Computed values

- HfTi$_{2}$N (P6$_{3}$/mmc), (10$\bar{1}$3) slab: DFT-r2SCAN specific surface energy 2.0 J/m2
- IrGa$_{15}$Si$_{8}$Te$_{8}$ (C2): r²SCAN+rVV10 average volume per atom 25 Å3/atom
- PbAs$_{2}$O$_{6}$ (P$\bar{3}$1m), germanium-for-arsenic substitution: a hydrogen-like model (on r²SCAN+rVV10's band mass) (remark: a hydrogen-like estimate) depth of the defect's deepest level from the nearer band edge 0.03 eV, dopant acceptor level above the VBM 0.03 eV
- Ag$_{16}$In$_{8}$Al$_{8}$OSe$_{31}$ (P1): DFT-r2SCAN average volume per atom 26 Å3/atom
- Si$_{2}$Te (Cmcm): r²SCAN+rVV10 surface energy for the energetically favored orientation and termination 0.16 J/m2, work function of the most stable termination of the lowest-energy surface 4.16 eV
- AgNY<sub>3</sub> (Imma): DFT-r2SCAN incompressibility 90 GPa
- NaZr$_{3}$Te$_{6}$ (P$\bar{3}$1m): r²SCAN+rVV10 calculated bandgap energy 0.0 eV
- Pd2CdIn2 (P-3m1): DFT-r2SCAN average volume per atom 20 Å3/atom
- Pb4TiO6 (Cc): DFT-HSE06 calculated bandgap energy 3.3 eV
- HfTiO4 (P21212): DD-r²SCANH with spin-orbit coupling calculated bandgap energy 4.8 eV; vs observed: HfTiO4 (orthorhombic, Pbcn): optical gap 3.42 eV (film, annealed, indirect allowed transition, XPS Hf:Ti 0.38:0.62, optical absorption)
- Fe$_{3}$Co$_{4}$ (I4/mmm), (110) slab: RPBE (remark: on (110), O next to Fe, H to Co and Fe) RPBE activation energy for H$_{2}$O dissociation from the gas phase 0.59 eV, DFT-RPBE H$_{2}$O dissociation barrier relative to the adsorbed molecule 0.81 eV, H$_{2}$O dissociation TS energy (RPBE) 0.59 eV
- Ti$_{2}$WO$_{6}$ (P4$_{2}$/mnm): DFT-r2SCAN incompressibility 248 GPa
- Li2BaSrH6 (P4/mmm), (102) surface: DFT-r2SCAN specific surface energy 0.7 J/m2
- KNbS$_{2}$ (P6$_{3}$/mmc): DFT-r2SCAN average volume per atom 20 Å3/atom; vs observed: volume 19.65 Å³/atom (diffraction)
- PbY$_{2}$Te$_{4}$ (P2/m): r²SCAN+rVV10 incompressibility 38 GPa
- PbCu2O2 (C2/c): DFT-HSE06 magnetic moment 0.0 μB/atom
- Ca$_{8}$Zn$_{7}$SnO$_{16}$ (P1), no spin: r²SCANh average volume per atom 12 Å3/atom
- NbS2Br2 (C2/m): r²SCAN+rVV10 volumetric mass density 4.32 g/cm3, decomposition energy (negative if stable) -49 meV atom⁻¹, cohesive energy E$_{c}$ 4.16 eV atom⁻¹
- PrMnO$_{4}$ (I4$_{1}$/amd): r²SCAN+rVV10 E$_{form}$ -2.6 eV atom⁻¹
- SrZnOS (P63mc): DFT-r2SCAN magnetic moment 0.0 μB/atom
- Al$_{2}$GeS (I$\bar{4}$2d): r²SCAN+rVV10 average volume per atom 22 Å3/atom
- hollandite KTi6O12: DFT-r2SCAN (remark: the magnetic order is undecided) magnetic moment 0.1 μB/atom
- Y$_{2}$Co$_{3}$Si (R$\bar{3}$m), (01$\bar{1}$5) slab: DFT-r2SCAN specific surface energy 1.4 J/m2
- CaZn$_{11}$ (I4$_{1}$/amd), (301) slab: DFT-r2SCAN specific surface energy 1.2 J/m2